When NiCu$_{2}$Zn$_{3}$ in P4/mmm is calculated with HSE06, the electronic DOS in a window of about ±0.2 eV centered on the Fermi energy is 0.275 states/eV per atom.
When Al$_{5}$PSb$_{4}$ in I-4 is calculated with PBEsol, the n$_{∞}$ (orientational average) is 3.388.
We ran PET-OMAD-S (machine-learned potential) on TiNb$_{2}$Mo$_{2}$N$_{5}$ in P3m1 and found that its formation enthalpy is -1.1 eV per atom.
When Al7P4Sb2As in P1 is calculated with r2SCAN+SOC, the cell volume per atom is 23 Å3/atom.
When BaLaAl$_{2}$Ge$_{2}$ in P-3m1 is calculated with SCAN+rVV10 (remark: doubtful: it includes the strain energy of another functional's geometry), the formation enthalpy is -0.7 eV per atom.
We ran HSE06 on AlB$_{2}$N$_{3}$ in Imm2 (uniaxial strain ∥ [010]: -0.5%) and found that its computed minimum direct band gap is 4.832 eV.
We ran PBEsol on CsK$_{2}$Tl$_{2}$H$_{5}$ in C2/m and found that its formation enthalpy is 0.1 eV per atom.
We ran r2SCAN on rock-salt InAs (under biaxial strain of -1% in the (001) plane) and found that its electronic DOS in a window of about ±0.2 eV centered on the Fermi energy is 0.530 states/eV per atom, its average band velocity magnitude at E$_{F}$ is 8.004 10⁵ m/s, its energy relative to the unstrained structure is 2.576 meV/atom and its mean in-plane stress (negative in compression) is -1.892 GPa.
We ran r2SCAN+D3(BJ)-ATM on LaLuCu$_{2}$O$_{2}$Se$_{2}$ in P4mm (constrained to the LaLuCu$_{2}$O$_{2}$Te$_{2}$ lattice) (remark: doubtful) and found that its direction-averaged optical dielectric constant is 7.402 and its n$_{∞}$ (orientational average) is 2.721.
When CrNi$_{5}$ in P4/mmm is calculated with MACE-MPA-0 (machine-learned potential), the shear modulus (VRH average) is 94.92 GPa, the E$_{Hill}$ is 247.8 GPa, the stiffness matrix element C11 is 369.6 GPa, the stiffness matrix element C12 is 92.09 GPa, the stiffness matrix element C13 is 165.8 GPa and the stiffness matrix element C33 is 323.2 GPa.
We ran r2SCAN on LiInF4 in Cmmm (on the lattice of LiGaF4) and found that its average nearest-neighbor distance ⟨d$_{NN}$⟩ is 1.899 Å and its average of the 6 shortest interatomic distances from the In site is 2.037 Å.
We ran r2SCAN on LuZr$_{3}$N$_{4}$ in Pm-3m and found that its formation enthalpy is -2.0 eV per atom.
When CrB-type MnB is calculated with r2SCAN, the cell volume per atom is 8 Å3/atom. Experiment gives MnB (Pnma) a volume of 8.58 Å³/atom (diffraction).
When LaPdGe2Si in I4mm is calculated with LDA, the electronic DOS in a window of about ±0.2 eV centered on the Fermi energy is 0.261 states/eV per atom.
We ran HSE06 on AgCuAl$_{2}$ in P6$_{3}$mc (remark: without LO-TO splitting) and found that its highest Γ-point phonon frequency is 305 cm-1.
When PdCu$_{6}$Ge in P-6m2 is calculated with HISS, the computed electronic band gap is 0.0 eV.
We ran PBEsol on Na$_{2}$PbSnCl$_{6}$ in R3 (remark: without LO-TO splitting) and found that its highest Γ-point phonon frequency is 226 cm-1.
When HfTaPt$_{10}$ in C2/m (-3% biaxial (001) strain at constant perpendicular cell length) is calculated with r2SCAN+D3(BJ), the computed electronic band gap is 0.0 eV.
When CoAlSi in P2$_{1}$/m is calculated with HSE03, the electronic DOS in a window of about ±0.2 eV centered on the Fermi energy is 0.384 states/eV per atom, the shear modulus (VRH average) is 86.71 GPa, the E$_{Hill}$ is 219.7 GPa, the Poisson's ratio (Voigt–Reuss–Hill average) is 0.267, the isotropic aggregate V$_{P}$ is 7.571 km/s and the transverse elastic wave velocity in the polycrystal is 4.270 km/s.
When ScPt$_{2}$Pd in P4/mmm is calculated with PBEsol, the computed electronic band gap is 0.0 eV.
We ran PBEsol on CdHg2Zn2Te5 in I-4m2 and found that its bulk modulus B$_{0}$ is 45 GPa.
We ran r2SCAN on Mg$_{4}$ZnS$_{5}$ in I-4m2 and found that its hole effective mass (harmonic mean over directions) is 0.827 m_e.
When TiFeIrIn in F-43m is calculated with PBEsol, the bulk modulus B$_{0}$ is 213 GPa.
When Cd3Zn2Te5 in I-4m2 is calculated with PBEsol, the formation enthalpy is -0.4 eV per atom.